Calculated properties

The (110) surface of TiNi3Zn2 (space group P4/mmm) (7.7 Å film) was studied in DFT-LDA, where its work function equals 4.02 eV.
Within DFT (PBEsol), a (11-20) slab of RbCrVCl6 (approx. thickness 9 Å, Br instead of the outermost Cl) is found to have an electron affinity of 4.91 eV.
C substituting for N (site 5 of 6) in HfZr4NbN6 (space group P3m1) (1 of 18 replaced) was studied in SevenNet-0 (machine-learned potential), where its substitution energy equals 0.88 eV.
Within DFT (PBEsol), the (100) surface of NbPt (space group Pmma) (6.9 Å film) is found to have a density of states within about 0.2 eV of the Fermi level of 1.087 states/eV per atom.
Within N12-SX, the Ga2Te5(101) surface (space group I4/m) (5.1 Å thick film) (remark: doubtful: it includes the strain energy of another functional's geometry) is found to have a surface energy of 0.08 J/m2.
Within DFT (PBEsol), wolframite-type FeMoO4 is found to have a shortest distance between two atoms of 1.814 Å.
Cd substituting for Hf in rock-salt HfN (6.25% Cd substitution) was studied in r2SCAN meta-GGA, where its density of states within about 0.4 eV of the Fermi level equals 0.277 states/eV per atom.
Within vdW-DF, Se substituting for N in TaMoN (space group P4/nmm) (6.25% Se) is found to have a density of states within about 0.4 eV of the Fermi level of 0.305 states/eV per atom.
Within DFT (PBEsol), Pt substituting for Au in Zr2AuAl2 (space group P4/mbm) (1 of 8 replaced) is found to have a density of states within about 0.4 eV of the Fermi level of 0.433 states/eV per atom.
Within DFT (PBEsol), Mn4FePt3 (space group Pmmm) is found to have a lattice constant a of 3.223 Å, a lattice constant b of 4.115 Å, a lattice constant c of 8.179 Å, a density of 13.18 g/cm³, a mean distance to the nearest neighbour of 2.561 Å and a mean distance from Fe to its 14 nearest neighbours of 2.747 Å.
Within r2SCAN meta-GGA, a neutral Ba vacancy (site 1 of 3) in Ba3MgTaNbO9 (space group P3m1) (relative to the pure elements, supercell of 30 atoms) is found to have a formation energy of 10.01 eV.
V2CrS4Se2 (space group P3m1) was studied in r2SCAN+rVV10, where its lattice constant a equals 3.182 Å and its lattice constant c equals 19.09 Å.
Within r2SCAN+D3(BJ)+SOC, the HfAuZn4(11-20) surface (space group P6/mmm) (8.6 Å thick film) is found to have a density of states within about 0.2 eV of the Fermi level of 0.441 states/eV per atom.
Within DFT (PBEsol), Gd substituting for Y in Y3Pt2Au3 (space group P31m) (1 of 9 replaced) is found to have a lattice constant a of 7.243 Å, a lattice constant c of 3.659 Å, a mean distance from the doped site to its 10 nearest neighbours of 3.055 Å and a change in volume per atom of 0.244 %.
Au substituting for Cu in alpha-CuInSe2 (1 of 8 replaced) was studied in vdW-DF3-opt1 (remark: doubtful: it includes the strain energy of another functional's geometry), where its substitution energy equals 0.69 eV.
Within r2SCAN meta-GGA, the YCu2Ga2(100) surface (space group P4/nmm) (8.1 Å thick film) is found to have a surface energy of 1.43 J/m2.
A (001) slab of In6GaBi2 (roughly 8 angstroms thick, using the ordered phase's crystallographic axes, outermost indium atoms replaced by tin) was studied in AM05, where its work function equals 3.73 eV.
La2SbSe (space group R-3m) was studied in SevenNet-0 (machine-learned potential), where its bulk modulus equals 59 GPa.
the Ti4Mo(010) surface (space group P21/m) (4.4 Å thick film) was studied in r2SCAN meta-GGA, where its mean distance to the nearest neighbour equals 2.489 Å, its distance between the film's outermost nuclei equals 2.570 Å and its shortest distance between two atoms equals 2.457 Å.
Within DFT (PBEsol), the Cs2TlAs(010) surface (space group Amm2) (5.6 Å thick film) is found to have an electron affinity of 1.14 eV.
The (11-20) surface of RbLiGeF6 (space group P312) (5.2 Å film) was studied in r2SCAN meta-GGA, where its ionization energy equals 9.47 eV.
Experiment gives bulk V2O5 (orthorhombic alpha-V2O5, Pmmn) an optical gap of 2.47 eV (powder, UV-Vis absorption). Within DFT (PBEsol), the (100) surface plane of shcherbinaite (V2O5) (5.3 Å thick film) is found to have a calculated band gap of 2.49 eV.
Ag5In2Sn (space group Pmmm) was studied in DFT (PBEsol) (remark: doubtful: the k-mesh, or the interpolation on it, may be too coarse), where its density of states within about 0.4 eV of the Fermi level equals 0.327 states/eV per atom.
Within r2SCAN meta-GGA, Nb substituting for Te (site 2 of 2) in Ag2Te2O7 (space group Imma) (1 of 8 replaced) is found to have a lattice constant a of 7.306 Å, a lattice constant b of 10.22 Å, a lattice constant c of 7.545 Å, a mean distance from the doped site to its 6 nearest neighbours of 1.966 Å and a change in volume per atom of -0.410 %.